First-principles data

HSE06 hybrid DFT run on TiPS3 (R-3) (remark: doubtful: a missing or small moment may come from starting with too little spin, or none) finished: theoretical bandgap energy = 0.0 eV
DFT (PBEsol) run on Mo2ReS6 (#156), pressure: 2 GPa finished: theoretical bandgap energy = 0.0 eV
DFT (PBEsol) run on In2GaAl3N6 (Cm) finished: theoretical bandgap energy = 1.7 eV
GW (G₀W₀@PBE) run on Li2S (Fm-3m), on the lattice of Li2Se finished: theoretical bandgap energy = 5.1 eV
GW (G₀W₀@PBEsol) run on Si5Ge3 (P-43m), -0.75% uniaxial strain along [110] finished: theoretical bandgap energy = 0.8 eV
MS2 run on 1T-TaS2 (P-3m1) finished: theoretical bandgap energy = 0.0 eV
GW (G₀W₀@PBE) run on AlPO4 (#82) finished: theoretical bandgap energy = 9.0 eV; vs experiment: AlPO4 (phase not stated): optical gap = 8.1 eV
B3LYP run on Al2NP (#156), (0001)-plane biaxial strain: +2%, cell clamped out of plane finished: theoretical bandgap energy = 1.0 eV
HSE06@PBE run on ZnO finished: theoretical bandgap energy = 2.4 eV; vs experiment: band gap = 3.37 eV (wurtzite, bulk)
HSE06@PBE run on LiCaAlF6 (#149) finished: theoretical bandgap energy = 10.1 eV; vs experiment: LiCaAlF6 (P-31c): optical gap = 11.07 eV (VUV absorption edge at 112 nm)
HSE06@PBE run on Ge2Si (C2/m), +0.5% biaxial strain in the (010) plane finished: theoretical bandgap energy = 0.9 eV
MS2 run on ordered In0.5Ga0.5S, freestanding sheet, uniaxially strained in-plane by +3%, normal to a shortest lattice vector finished: theoretical bandgap energy = 2.1 eV